{"compound": "GaAl5N5As", "space_group": "R3", "method": "r²SCAN", "polycrystalline transverse sound velocity [km s⁻¹]": 4.953, "θD^el [K]": 712.2}
{"compound": "orthorhombic Ag2ZnGeS2Se2", "space_group": "Fmm2", "method": "HSE", "calculated energy gap [eV]": 1.11}
{"compound": "tetragonal Be2SnGeP4", "space_group": "I-4", "system": "using the Be2SnSiP4 cell parameters", "method": "EV93", "calculated minimum vertical band gap [eV]": 1.490}
{"compound": "zinc telluride (ZnTe)", "system": "+4.5% [001]/[110] shear strain", "method": "GGA-PBEsol", "energy relative to the unstrained structure [meV atom⁻¹]": 5.703, "shear stress [GPa]": 1.450}
{"compound": "rhombohedral Ba2SrB2O6", "space_group": "R-3m", "method": "r²SCAN", "atomic volume [A^3/atom]": 15.0}
{"compound": "Ag2Se", "space_group": "P-3m1", "method": "r²SCAN", "lowest zone-centre optic mode frequency (negative when imaginary) [cm^-1]": 61.54}
{"compound": "orthorhombic Ti2TaSn intermetallic", "space_group": "Cmcm", "method": "AM05", "density of states within about 0.2 eV of the Fermi energy [states/eV per atom]": 0.856}
{"compound": "AgCu3", "space_group": "Cmmm", "method": "TM", "ΔEf [eV atom⁻¹]": 0.11}
{"compound": "tetragonal Ni2CuAl intermetallic", "space_group": "P4/mmm", "method": "r²SCAN", "300 K lattice-scattering resistivity in the basal plane [μΩ-cm]": 10.76, "phonon-limited resistivity along the c axis at 300 K [μΩ-cm]": 6.315, "dimensionless electron–phonon coupling λel-ph": 0.115, "electronic MFP λe (T = 300 K) [nm]": 21.46}
{"compound": "orthorhombic PtAl3 intermetallic", "space_group": "Cmcm", "method": "GGA-PBEsol", "θD^el [K]": 340.3}
{"compound": "orthorhombic scandium selenide (Sc2Se3)", "space_group": "Pnma", "method": "r²SCAN", "remark": "without LO-TO splitting", "ω_max(Γ) [cm^-1]": 274}
{"compound": "CdZn3S4", "space_group": "R3m", "system": "at 3 GPa", "method": "HSE", "a-axis length [Å]": 3.851, "lattice constant c [Å]": 38.22, "ρ_calc [g/cc]": 4.432, "average nearest-neighbor distance ⟨dNN⟩ [Å]": 2.339}
{"compound": "cubic CuAgZn2 intermetallic", "space_group": "Fm-3m", "method": "r²SCAN", "density of states within about 0.2 eV of the Fermi energy [states/eV per atom]": 0.233, "mean carrier speed at the Fermi energy [10⁵ m/s]": 14.52, "free-carrier plasma energy averaged over all directions [eV]": 9.733, "mean ρ0 × λ over crystal directions [10⁻¹⁶ Ω m²]": 7.708}
{"compound": "Gd2S3-type Sc2O3", "lab value": "Sc2O3 (bixbyite, Ia-3): static permittivity 14", "method": "r²SCAN+D3(BJ)-ATM", "static dielectric constant": 28.5}
{"compound": "InGa3N4", "space_group": "R3m", "lab value": "In0.25Ga0.75N (alloy, P63mc): thermal conductivity 2.8 W/(m K) (film, 608 nm, 295 K, time-domain thermoreflectance)", "method": "PET-MAD-S 1.6 (machine-learned potential)", "isotropic average of the lattice thermal conductivity tensor at 300 K [W/m-K]": 75.43, "300 K lattice thermal conductivity (LTC) transverse to the c axis [W/m-K]": 92.13, "c-axis κ_lat at 300 K [W/m-K]": 42.04, "orientation-averaged phonon thermal conductivity at 300 K for isotopically pure material [W/m-K]": 85.16}
{"compound": "tetragonal nickel iron selenide (NiFeSe2)", "space_group": "P-4m2", "method": "LDA+SOC", "remark": "not the ground state", "density of states within about 0.2 eV of the Fermi energy [states/eV per atom]": 0.958, "largest single-site spin moment (m_max) [μB]": 1.314, "maximum magnitude of the site-projected orbital moment [μB]": 0.028}
{"compound": "tetragonal TiTa2Al4 intermetallic", "space_group": "I4/mmm", "method": "r²SCAN", "remark": "doubtful", "room-temperature resistivity [μΩ-cm]": 50.3}
{"compound": "monoclinic BaHfAs2O8", "space_group": "C2/m", "method": "SevenNet-0 (machine-learned potential)", "bulk modulus B [GPa]": 49}
{"compound": "tetragonal ZrCdAg2 intermetallic", "space_group": "I-4m2", "method": "PET-OMAD-S (machine-learned potential)", "atomic volume [A^3/atom]": 18.4}
{"compound": "K2PF5", "space_group": "I4mm", "method": "HSE", "calculated minimum vertical band gap [eV]": 6.552}
{"compound": "tetragonal calcium palladium ruthenium germanide (CaPdRuGe2)", "space_group": "I-4m2", "method": "r²SCAN+rVV10", "density of states within about 0.2 eV of the Fermi energy [states/eV per atom]": 0.316}
{"compound": "monoclinic silver fluoride (AgF2)", "space_group": "P21/c", "system": "-0.5% (001) biaxial strain", "lab value": "unstrained AgF2 (Pbca): density 5.942 g/cm³ (293 K)", "method": "GGA-PBEsol", "a-axis length [Å]": 3.606, "b lattice parameter [Å]": 5.081, "lattice constant c [Å]": 5.860, "ρ_calc [g/cc]": 5.402, "average nearest-neighbor distance ⟨dNN⟩ [Å]": 2.074, "d_min(Ag–first shell) [Å]": 2.074}
{"compound": "rhombohedral Ga7P2As3Sb2", "space_group": "R3m", "method": "GGA-PBEsol", "elastic constant C44 [GPa]": 35.05, "ν (Hill average)": 0.257, "Vickers hardness predicted by an empirical model [GPa]": 5.740, "vL (polycrystal) [km s⁻¹]": 4.756, "polycrystalline transverse sound velocity [km s⁻¹]": 2.722, "θD^el [K]": 314.1}
{"compound": "orthorhombic RhPtAl2 intermetallic", "space_group": "Cmmm", "method": "GGA-PBEsol", "energy relative to the I4/mmm phase [meV atom⁻¹]": 12.85, "ν (Hill average)": 0.353, "vL (polycrystal) [km s⁻¹]": 5.291, "polycrystalline transverse sound velocity [km s⁻¹]": 2.525, "θD^el [K]": 353.0}